DFT results

Formula & Symmetry & System & lab value & Theory & Remark & Result \\
\hline
tetragonal Hg3 Ir1 Tm4 & P4/mmm & - & - & PBEsol, quasi-harmonic to first order & - & PBEsol coefficient of linear thermal expansion (CLTE) at 300 K, averaged over the three axes 14.9 ppm/°C; mean linear CTE (300–1000 K, PBEsol) 15.0 ppm/°C; GGA-PBEsol mean Grüneisen coefficient at 300 K 2.23; isochoric thermal pressure coefficient at 300 K calculated with the PBEsol functional 4.17 MPa/K \\
orthorhombic In3 Pd2 Sn1 & Pmma & - & - & a learned potential, Reuss's bound at 300 K, on a structure that the potential relaxed and DFT didn't & - & bulk modulus in the Reuss approximation at 300 K computed with a machine-learned force field 85.4 GPa \\
trigonal C2 Ta2 Ti1 & P$\bar{3}$m1 & - & - & DFT (r2SCAN) & - & net spin moment 0.0 μB/atom \\
trigonal As1 Ca1 I1 Mg1 & P$\bar{3}$m1 & temperature: 300, carriers: holes, doping: 19 & - & r²SCAN's bands with HSE06+D3's correction to the gap (with spin-orbit coupling) & - & calculated SOC-corrected band gap 2.35 eV \\
CsCd2AsI2 & P-4m2 & - & - & r²SCAN+rVV10 & - & electron effective mass m* 0.20 mₑ \\
orthorhombic TiO(SO$_{4}$) (titanium(IV) oxysulfate) & Cmcm & - & TiO(SO4) (Pnma): volume = 12.95 Å³/atom (298 K, diffraction) & r²SCAN+D3 & - & volume 14 Å^3/atom \\
hexagonal P1 Ru1 Sc1 & P$\bar{6}$2m & - & - & r²SCAN+rVV10 & - & volume 15 Å^3/atom \\
A15 Zr$_{3}$Sn & - & - & - & DFT (r2SCAN) & - & net spin moment 0.2 μB/atom \\
monoclinic Cl2 Hg1 O2 Sr2 & C2/m & - & - & r²SCAN, of the electrons alone, at long wavelengths & - & RI 1.824; birefringence Δn 0.072 \\
ZrGeO4 & Cmmm & - & ZrGeO4 (I41/a): highest zone-centre phonon = 802 cm⁻¹ (powder, Raman spectroscopy) & DFT (r2SCAN) & without LO-TO splitting & top zone-centre optical mode 805 cm⁻¹ \\
cubic Co3 Pa3 Sb4 & I$\bar{4}$3d & element: Sb & - & r²SCAN+rVV10, harmonic & - & RMS displacement of Sb along one axis at 298 K (r2SCAN+rVV10) 0.067 angstrom \\
Lu2NiPd & P4/mmm & - & - & DFT (r2SCAN) & - & E$_{compound}$ − E$_{competing}$ phases 23 meV per atom; electronic density of states at the Fermi level N(E$_{F}$) 0.56 per eV per atom \\